Simulation summary

r²SCAN predicts that BaNd2NiO5 (space group Immm) (remark: 4f moments left out) has a largest local moment of 1.55 μB, a saturation magnetic polarisation J_s of 0.00 T and a magnetic energy difference ΔE = E_other − E_FM (lowest-energy other order) of -79 meV per magnetic atom.

G0W0 from r2SCAN gives Ge2SeS (space group Pmc21) (start: r²SCAN) a minimum direct gap from r²SCAN-based G₀W₀ of 1.73 eV and a ΔE_g (direct minus fundamental, G0W0 from r²SCAN) of 0.02 eV. In experiments on Ge2SeS (alloy, Pnma), the smallest direct gap is 1.38 eV (polarised absorption and photoreflectance).

r2SCAN+rVV10 predicts that In24RuAs7Te24 (space group Cm) has a total magnetic moment per atom of 0.00 μB/atom.

RPBE gives HfZr4C4 (space group P-1) (slab: large) an E_ad of H using RPBE of -0.90 eV.

a search for hops corrected in HSE06 (with a learned potential, which alone relaxed some or all structures) predicts that HfMoO4 (space group C2/m) (remark: here with no correction for the supercell's size) has a HSE06 migration energy for vacancy-mediated O diffusion along the most favorable pathway of 1.05 eV.

the study of a defect (r2SCAN, against HSE06's band edges) gives a Mo_Mg center in MgMo2O7 (space group P2_1/c) a ΔH_f of the defect at E_F = E_VBM + E_g/2 in its most favorable growth limit of 1.49 eV.

r2SCAN+U gives Cr2UO6 (space group P-31m) a largest local moment of 2.36 μB, a saturation magnetic polarisation J_s of 0.00 T and a magnetic energy difference ΔE = E_other − E_FM (lowest-energy other order) of -37 meV per magnetic atom.

DD-RSH-CAM with spin-orbit coupling gives MgHgS2 (space group P-4m2) a calculated bandgap energy of 2.63 eV.

r²SCAN gives SnMoO4 (space group I4_1md) an atomic volume of 11.8 Å³/atom.

r²SCAN gives HfVGe (space group I4/mmm) an atomic volume of 16.6 Å³/atom.

r²SCAN predicts that MnFePd6 (space group P4/mmm) has a particle elongation (Gibbs–Wulff construction) of 1, a Wulff shape flatness of 1.02, an average surface energy γ_avg of the Wulff particle of 1.694 J m-2, a formation energy ΔE_f for a 5 nm crystallite of -0.070 eV atom⁻¹ and a Wulff shape sphericity Ψ of 0.95.

r²SCAN gives paraelectric LiNbO3 an atomic volume of 10.6 Å³/atom. In the lab, LiNbO3 (R-3c) shows a volume of 10.29 Å³/atom (diffraction).

r²SCAN gives the (120) surface of Ta3Ge (space group P42/n) a surface energy per unit area of 2.45 J m-2.

r²SCAN predicts that TiSi17N24 (space group Pm) has a total magnetic moment per atom of 0.00 μB/atom.

r²SCAN predicts that Rb2ZnGeSe4 (space group I-42m) has a total magnetic moment per atom of 0.00 μB/atom.

r2SCAN+rVV10 gives Tl2Mo2TeO9 (space group C2/c) an average surface energy γ_avg of the Wulff particle of 0.36 J m-2, a Wulff area ratio A_{hkl}/A_total for the dominant form of 44 %, a Wulff shape flatness of 1.73, a particle elongation (Gibbs–Wulff construction) of 1.01, a Wulff shape sphericity Ψ of 0.85 and a formation energy ΔE_f for a 5 nm crystallite of -1.644 eV atom⁻¹.

r²SCAN predicts that TaVMo2B4 (space group Amm2) has a G of 215 GPa and an E-modulus of 524 GPa.

the study of adsorption in HSE06+D4 (starting from r2SCAN's structures) gives the (120) surface plane of MgZnO2 (space group Pna2_1) (remark: at this coverage) an energy of adsorption of hydrogen from D4-corrected HSE06 of 0.498 eV.

r²SCAN gives the (11-20) surface plane of Ba12CaAu7 (space group R-3) (remark: perhaps lowered by a distortion) a surface energy per unit area of 0.41 J m-2.

r2SCAN+U gives the (100) surface plane of Sr15BeCo8Nb8O48 (space group P1) (without spin polarization) a surface energy per unit area of 1.31 J m-2.

r2SCAN (on a learned potential's structures, which DFT didn't relax again where its forces were small, with any size correction from that potential's own relaxations) gives Sr2LaSbO6 (space group P2_1/c) (ion: Cu, by: interstitial, directions: 1) a copper interstitial migration energy along the most favorable pathway of 0.91 eV.

r²SCAN predicts that the (011) surface of AgPSe (space group Pnma) has a surface energy per unit area of 0.26 J m-2.

r²SCAN gives the (100) surface of Sr2Rh2Si (space group C2/c) an E_vac − E_F of 2.72 eV.

HSE06 gives AgZn3InS5 (space group C222_1) a calculated bandgap energy of 2.27 eV.

HSE06 gives Ca5TeS4 (space group I4/mmm) a calculated smallest direct gap of 2.66 eV.

r²SCAN predicts that cubic perovskite BaZrO3 has a G of 101 GPa and an E-modulus of 250 GPa. Experimentally, it has a shear modulus of 103 GPa and a Young's modulus of 240.5 GPa (polycrystal, 96% dense, 298 K).

r2SCAN+U gives AgV(SO4)2 (space group C2/m) (remark: the magnetic order is undecided) a largest local moment of 1.58 μB, a saturation magnetic polarisation J_s of 0.15 T and a magnetic energy difference ΔE = E_other − E_FM (lowest-energy other order) of 0.0 meV per magnetic atom.

HSE06 predicts that Bi4O7 (space group P-1) has a calculated smallest direct gap of 2.54 eV, a calculated SOC-corrected band gap of 2.34 eV, a density of 9.12 g/cm3 and an energy relative to competing phases of 4 meV/atom. As measured, it has a band gap of 1.82 eV (powder, UV-vis diffuse reflectance).

r²SCAN gives the (110) surface plane of LaAu4 (space group I4/mmm) an E_vac − E_F of 4.78 eV.

r²SCAN predicts that Sc3Mg3In2 (space group Pm) has an atomic volume of 22.2 Å³/atom.

r²SCAN gives MgSnO3 (space group R3c) (elements: metals) a minimum anti-site pair energy of 0.81 eV.

HSE06, as a correction to r2SCAN+rVV10 predicts that the (001) surface plane of Sr2MgTi3O9 (space group P4/mmm) (atoms: as cut, against: GaAs) has an IP (HSE06) of 5.23 eV and a HSE06 electron affinity of 1.85 eV.